| formula | space group | case | theory | result | lab value |
|---|---|---|---|---|---|
| Zr10V3Ge | P63/mmc | - | DFT (PBE) | maximum local spin moment 0.000 μ_B | - |
| Ca3SeTe2 | P-6m2 | - | DFT (PBEsol) | calculated bandgap energy 1.44 eV | - |
| AlGa3N4 | Pm | - | DFT (PBE) | calculated Eg^dir 2.217 eV | AlGa3N4 (alloy, P63mc): band gap 3.95 eV (film, 106 nm, 300 K, spectroscopic ellipsometry) |
| Sc2InGaO6 | R3 | +1.5% uniaxial strain along [1-100] | DFT (PBEsol) | electron effective mass 0.42 m_e | - |
| ScNbO4 | Cmmm | - | SevenNet-0 (machine-learned potential) | arithmetic mean of the Voigt and Reuss shear moduli 75.66 GPa; E_VRH 198.8 GPa; isotropic Poisson ratio (VRH) 0.314; polycrystalline P-wave velocity 7.843 km/s; polycrystalline transverse sound velocity 4.088 km/s; θD^el 589.3 K | - |
| MgNiF4 | Cmmm | - | DFT (PBEsol) | arithmetic mean of the Voigt and Reuss shear moduli 46.20 GPa; E_VRH 121.9 GPa; maximum local spin moment 1.686 μ_B; isotropic Poisson ratio (VRH) 0.319; polycrystalline P-wave velocity 6.573 km/s; polycrystalline transverse sound velocity 3.388 km/s | - |
| Pt4GeSi3 | P21/m | - | DFT-LDA | DOS within ~0.4 eV of EF 0.259 states/eV per atom | - |
| PdCu5Sn2 | Pm | +1% uniaxial strain along [100] | r2SCAN meta-GGA | maximum distance from Cu to its first-shell neighbors 2.985 angstrom; mean strain normal to the load axis -0.342 % | - |